Computed values

ordered Sn₀.₅Ge₃.₅C in I4̄m2, tetragonal
functional: r2SCAN+D3(BJ)
volume: 18.9 Å³ per atom

HfAg2 in P4/nmm
functional: r²SCAN
volume: 18.9 Å³ per atom

B₂HfW in Amm2, orthorhombic
functional: PET-OMAD-S (machine-learned potential)
volume: 11.3 Å³ per atom

MgPtRhSc in F4̄3m, cubic
functional: HISS
volume: 15.8 Å³ per atom

InSnTi₆ in P6̄m2, hexagonal
functional: MS2
volume: 17.7 Å³ per atom

NbTi2SiC4 in P3m1
functional: HSE
volume: 12.6 Å³ per atom

Ag2O in Fm-3m
functional: MACE-MPA-0 (machine-learned potential)
volume: 15.9 Å³ per atom
measured: Ag2O (Pn-3m): volume = 17.50 Å³/atom (diffraction)

AgAl₄ in I4/mmm, tetragonal
functional: HSE
volume: 16.5 Å³ per atom

MgPd5 in Cmmm, at 4.5 GPa
functional: r²SCAN
volume: 14.7 Å³ per atom

GeMgO₆Y₂ in R3̄, rhombohedral
functional: GGA-PBEsol
volume: 10.9 Å³ per atom

O₂Sc in P1̄, triclinic, [001] axis strained uniaxially by +2%
functional: GGA-PBEsol
volume: 10.9 Å³ per atom

ordered Sr₁.₅Ca₀.₅Ga in P4/mmm, tetragonal
functional: BEEF-vdW
volume: 36.3 Å³ per atom